First-principles data

| Compound | Symmetry | Case | Theory | Remark | Result | expt. |
|---|---|---|---|---|---|---|
| magnesium manganese vanadium oxide Mg₃MnV₈O₁₆ | #8 | - | PBE+U | - | volume 11 Å³ per atom | - |
| Cu2O | Pn-3m | -1.2% biaxial strain in the (110) plane | r2SCAN meta-GGA | without LO-TO splitting | highest zone-center phonon frequency 663 cm⁻¹ | unstrained Cu2O (cuprite, Pn-3m): highest zone-centre phonon 605 cm⁻¹ (single crystal, infrared reflectance with Kramers-Kronig transformation) |
| ordered Sc₀.₅In₀.₅N | #12 | - | SevenNet-l3i5+D3(BJ) (machine-learned potential) | - | lowest optical phonon at the zone centre (negative if imaginary) 109.1 cm⁻¹ | - |
| nickel germanide NiGe₂ | #64 | - | MACE-MPA-0 (machine-learned potential) | - | formation energy -0.2 eV per atom | - |
| cadmium mercury selenide Cd₂HgSe₃ | #156 | - | PET-OMAD-S (machine-learned potential) | - | shear modulus (Hill average) 14.14 GPa; Young's modulus (Hill average) 38.83 GPa; elastic constant C11 75.15 GPa; elastic constant C12 41.52 GPa; elastic constant C13 36.51 GPa; elastic constant C33 78.21 GPa | - |
| GaAlAs2 | Cm | - | DFT-LDA | - | density 4.622 g/cm³; mean distance to the nearest neighbour 2.427 Å; lattice constant a 20.57 Å; lattice constant b 3.962 Å; lattice constant c 6.522 Å; β of the conventional cell 90.00 ° | - |
| ordered Si₀.₅Sn₀.₅ | #44 | - | SevenNet-0 (machine-learned potential) | - | elastic Debye temperature 216.0 K | - |
| indium gallium sulfide InGaS₃ | #155 | biaxially strained by -0.8% in the (0001) plane | SevenNet-l3i5 (machine-learned potential) | - | energy relative to the unstrained cell 1.359 meV/atom; mean in-plane stress, positive in tension -1.317 GPa | - |
| Cu₆S₄SeTe | #156 | - | PET-MAD-S 1.6 (machine-learned potential) | - | lowest optical phonon at the zone centre (negative if imaginary) 27.71 cm⁻¹ | - |
| Zr4CrC2N3 | I4/mmm | - | SevenNet-0 (machine-learned potential) | - | volume 12 Å³ per atom | - |
| niobium sulfide NbS₂ | - | isolated sheet, biaxial in-plane strain ε = +1.5% | r2SCAN meta-GGA | - | work function 6.2 eV | - |
| palladium nickel germanide PdNiGe | #129 | - | GGA-PBEsol | - | resistivity times mean free path, ρλ (along c) 31.88 10⁻¹⁶ Ω m² | - |